First-principles data

formula, space group, experiment, functional, formation enthalpy [eV per atom]
Ga2S3, Cmc21, "Ga2S3 (Cc): formation enthalpy = -516 kJ/mol (298 K, thermochemical tables)", r²SCAN+rVV10, -0.81
trigonal ScZrTa2Fe8 intermetallic, "P3m1, #156", -, DFT (r2SCAN), -0.12